Simulation summary

## monoclinic Cd2HgO3 in Cm
PBEsol results
volume: 16.9 Å^3/atom

## hexagonal Tl3Cl2Br in P-6m2
PBEsol results
volume: 32.4 Å^3/atom

## monoclinic ordered WSe1.25Te0.75 in Cm, biaxial ε_∥ = +0.8%, (100) plane
PET-OMAD-S+D3(BJ) (machine-learned potential) results
volume: 20.6 Å^3/atom

## monoclinic ordered CuCl0.25I0.75 in Cm
vdW-DF results
volume: 29.5 Å^3/atom

## Ta2W3MoN6 in Amm2
PET-MAD-S 1.6 (machine-learned potential) results
volume: 10.3 Å^3/atom

## monoclinic BiGaRu2 in P21
r²SCAN results
volume: 16.8 Å^3/atom

## GaAlTe3 in Imma
optB88-vdW results
volume: 29.8 Å^3/atom

## monoclinic ordered Sc0.5Ga0.5N in C2/m
PET-OMAD-S (machine-learned potential) results
volume: 10.4 Å^3/atom

## orthorhombic PbCuAg2 in Pmn21
PBE+D3 results
remark: doubtful: it relaxed to a cell whose proportions differ from the given one's by over 8%
volume: 18.7 Å^3/atom

## hexagonal MoSiC2 in P63mc
PBEsol results
volume: 11.5 Å^3/atom

## orthorhombic AlSi2O6 in C222, biaxial ε_∥ = -3%, (001) plane
MACE-MPA-0 (machine-learned potential) results
volume: 15.1 Å^3/atom

## LaNi2P2 in I4/mmm, -1% uniaxial strain along [110]
PET-MAD-S 1.6 (machine-learned potential) results
remark: doubtful: it relaxed to a cell whose proportions differ from the given one's by over 8%
volume: 15.7 Å^3/atom
expt.: unstrained LaNi2P2 (I4/mmm): volume = 15.47 Å³/atom (diffraction)

## Zr5Sn3 in P63/mcm
MACE-MPA-0 (machine-learned potential) results
volume: 23.1 Å^3/atom

## Ti4Al2CP in P-3m1
MACE-MPA-0 (machine-learned potential) results
volume: 15.0 Å^3/atom

## tetragonal Ga2AlYN4 in I-4, -0.8% uniaxial strain parallel to [001]
r²SCAN results
volume: 12.6 Å^3/atom

## trigonal Ta2CN in P3m1
r2SCAN+D3(BJ)-ATM results
volume: 13.4 Å^3/atom